crystal; space group; system; functional; remark; result; expt.
hexagonal SnGaV4C2; #187; using the V4GaGeC2 cell parameters; r²SCAN+SOC; -; density of states within about 0.2 eV of the Fermi level 0.513 states/eV per atom; -
tetragonal RhLaGe; #109; -; PBEsol; doubtful; "resistivity from phonons at 300 K (in the basal plane) 267.5 μΩ cm; resistivity from phonons at 300 K (along c) 172.8 μΩ cm; electron-phonon coupling constant λ 1.971; electrons' mean free path at 300 K 1.711 nm"; -
monoclinic LaHS2; #11; uniaxial [100] strain of -2%; HISS; without LO-TO splitting; top optical phonon 2784 cm-1; -
trigonal V2ZrS4Se2; #164; (0001) biaxial strain, ε = -2.25%; rVV10+SOC; -; "density of states within about 0.2 eV of the Fermi level 0.375 states/eV per atom; largest spin moment on one atom 1.063 μB; largest orbital moment on one atom, in size 0.010 μB"; -
rhombohedral GeSe; #166; -; BEEF-vdW; "doubtful: it relaxed to a cell whose proportions differ from the given one's by over 8%; without LO-TO splitting"; top optical phonon 247 cm-1; GeSe (gamma, hexagonal layered, P63mc): highest zone-centre phonon = 269 cm⁻¹ (Raman spectroscopy)
Nb; Fddd; +1.5% biaxial strain in the (010) plane; r²SCAN; -; volume 18.6 Å³/atom; unstrained Nb (Im-3m): volume = 17.98 Å³/atom (diffraction)
cubic antiperovskite Sr3GeO; -; -; rev-vdW-DF2; -; volume 25.6 Å³/atom; Sr3GeO (Pnma): volume = 25.73 Å³/atom (diffraction)
In4SiGe3O14; R-3m; -; MACE-MPA-0 (machine-learned potential); -; elastic Debye temperature 524.6 K; -
Heusler SnFe2Ti; #225; -; HISS; -; calculated smallest direct gap 2.283 eV; -
orthorhombic IrRuY; #74; -; PBEsol; -; elastic Debye temperature 296.6 K; -
ZrScInAl; I4/mmm; -; r²SCAN; -; "density of states within about 0.4 eV of the Fermi level 0.739 states/eV per atom; highest zone-centre vibration of the computed cell 302.3 cm⁻¹; energy of mixing from Zr2InAl and Sc2InAl in the P4/mmm structure 23.32 meV/atom"; -
Pt3TeS3Se2; Cm; -; HSE06+D3(BJ); -; density of states within about 0.2 eV of the Fermi level 0.127 states/eV per atom; -
trigonal Sr4B2O6BrCl; #156; -; PBEsol; -; "lowest optical phonon at the zone centre (negative if imaginary) 64.10 cm⁻¹; mean electronic relative permittivity 3.127; long-wavelength refractive index (mean over directions) 1.768; birefringence (extraordinary less ordinary index) -0.037"; -
monoclinic MoW2Nb3; #10; uniaxial [001] strain of +1.5%; PET-OMat-S (machine-learned potential); -; volume 17.1 Å³/atom; -
chalcopyrite CuInSe2; I-42d; -; r²SCAN; -; volume 24.6 Å³/atom; volume = 24.29 Å³/atom (diffraction)
Hf2ZrSe2Te4; P3m1; -0.8% uniaxial strain along [11-20]; rVV10; -; volume 29.5 Å³/atom; -
orthorhombic AlNi; #63; -; PBEsol; -; "density of states within about 0.2 eV of the Fermi level 0.420 states/eV per atom; mean Fermi velocity 6.134 10⁵ m/s"; -
Hf2Sn3S10; P-3m1; -; r²SCAN; -; hole mass (harmonic mean over directions) 1.027 m_e; -
orthorhombic VCsTe3; #20; -; HSE06; -; volume 35.4 Å³/atom; -
Nb3Ta2Mo4; P-3m1; -; HSE12; doubtful; density of states within about 0.2 eV of the Fermi level 0.617 states/eV per atom; -
rhombohedral ordered MgSe0.25Te0.75; #160; (0001) biaxial strain, ε = -0.8%; PBEsol; without LO-TO splitting; top optical phonon 306 cm-1; -
trigonal Al3N2As; #156; -; PBEsol; -; energy of formation -0.75 eV/atom; -
hexagonal Nb2Mg4O9; #176; -; SevenNet-l3i5+D3(BJ) (machine-learned potential); -; energy of formation -2.69 eV/atom; Nb2Mg4O9 (P-3c1): formation enthalpy = -3.057 eV/atom (powder, DSC heat of reaction of MgO with Nb2O5)
hcp Fe; P63/mmc; +1.5% shear strain between [0001] and [1-100]; HSE06; -; "density of states within about 0.2 eV of the Fermi level 0.793 states/eV per atom; mean Fermi velocity 5.379 10⁵ m/s; energy relative to the unstrained cell 1.384 meV/atom; shear stress 3.057 GPa"; -
rhombohedral Sb2Se2Te; #166; +1.5% [11-20]/[0001] shear strain; MACE-MPA-0+D3(BJ) (machine-learned potential); -; lowest optical phonon at the zone centre (negative if imaginary) 59.74 cm⁻¹; -
CaIrO3-type MgGeO3; -; (100) biaxial strain, ε = +1%; HSE06; -; calculated smallest direct gap 4.609 eV; unstrained MgGeO3 (Pbca): optical gap = 5.68 eV (polycrystal, 295 K, diffuse reflectance)
cubic SnMg4SiO8; #216; -; PET-OMAD-S (machine-learned potential); -; "lowest optical phonon at the zone centre (negative if imaginary) 154.8 cm⁻¹; mean lattice thermal conductivity at 300 K 10.61 W/(m K); mean lattice thermal conductivity at 300 K with a single isotope of each element 10.83 W/(m K)"; -
orthorhombic TlAl2Mn3Ti6; #65; -; r²SCAN; -; energy of formation -0.21 eV/atom; -
trigonal V2Ti4C3; #157; -; SCAN; -; volume 12.2 Å³/atom; -
rhombohedral ZnSrC2O6; #148; (10-10) biaxial strain, ε = -0.75%; PBEsol; -; volume 11.4 Å³/atom; -
rhombohedral AlMo3W3Ta; #146; using the TaNb3Mo3Al cell parameters; vdW-DF2; -; density of states within about 0.2 eV of the Fermi level 0.893 states/eV per atom; -
trigonal PtWS3Se; #156; -; rVV10; -; bulk modulus 50 GPa; -